With HSE06+D3, we obtain for B27-titanium monoboride an a-axis lattice constant of 5.991 Å, a length of lattice vector b of 2.994 Å and a unit cell dimension c of 4.471 Å. When it is measured, a = 6.14, c = 4.57 Å (polycrystal, Debye-Scherrer X-ray powder diffraction, on the paper's own axes). Calculations on hexagonal caesium manganese bromide (CsMnBr3) [P6_3/mmc] with HSE06 hybrid DFT (remark: in its own antiferromagnetic order) yield a magnetic moment of 0.0 μB per atom. With r2SCAN+rVV10, we obtain for type-I clathrate K4Si23 a crystal cohesive energy of 4.29 eV/atom. Calculations on half-Heusler SnPtHf with DFT (PBE) yield a mean atomic volume of 22 Å3/atom. Experiment gives it a volume of 20.94 Å³/atom (diffraction). Calculations on cubic gadolinium hexaboride (GdB6) [Pm-3m] with HSE06 hybrid DFT yield an a-axis lattice constant of 4.094 Å. When it is measured, a = 4.111 Å (CaB6 type). With DFT-LDA, we obtain for m-lanthanum orthovanadate an a-axis lattice constant of 6.598 Å, a length of lattice vector b of 7.172 Å, a unit cell dimension c of 8.231 Å and a β angle of 125.64 °. In the lab, it shows b = 7.276, c = 6.717 Å (monoclinic monazite, 300 K, P21/n setting, powder XRD, on the paper's own axes). With revTPSS, we obtain for delafossite silver gallate [R-3m] a mean atomic volume of 12 Å3/atom. When AgGaO2 (Pna21) is measured, the volume is 13.59 Å³/atom (293 K, diffraction). Calculations on orthorhombic barium zinc fluoride (BaZnF4) [Cmc2_1] with r2SCANh yield a calculated Eg (direct) of 6.63 eV. With DFT (PBE), we obtain for alpha-SnSe [Pnma] a ΔHf of -0.4 eV/atom. In experiments on it, the formation enthalpy is -21.5 kcal/mol (298 K). With PET-OMat (a learned potential that was trained on PBE), at its own relaxed structure and not DFT's, we obtain for NiAs-type SnPt a ΔHf of -0.6 eV/atom. When it is measured, the formation enthalpy is -117.2 kJ/mol (298 K, direct calorimetry). Calculations on delta-dierbium trisulfide [P2_1/m] (on the r2SCAN structure) with r2SCANh (remark: 4f levels left out) yield a calculated Eg (direct) of 2.37 eV. As measured, Er2S3 (P21/m) has a band gap of 2.58 eV (monoclinic, single crystal). With HSEsol, we obtain for corundum-type Ta2Mg4O9 [P-3c1] a ΔHf of -3.0 eV/atom. With CAM-B3LYP, we obtain for cubic zinc telluride (ZnTe) [F-43m] (on the r2SCAN+rVV10 structure) a calculated Eg (direct) of 4.68 eV. Experiment gives ZnTe (F-43m) a band gap of 2.26 eV (cubic, 300 K). With rVV10, we obtain for monoclinic Mo10K3O30 [C2/m] a mean atomic volume of 14 Å3/atom. When it is measured, the volume is 14.08 Å³/atom (diffraction). With r2SCAN+D4, we obtain for rhombohedral Sn4As3 [R-3m] (remark: without LO-TO splitting) a top zone-centre optical mode of 173 cm⁻¹. As measured, Sn4As3 (R3m) has a highest zone-centre phonon of 178 cm⁻¹ (single crystal, polarized Raman). With r2SCANh, we obtain for pyrite-type OsS2 [Pa-3] (on the r2SCAN structure) a calculated Eg (direct) of 1.07 eV.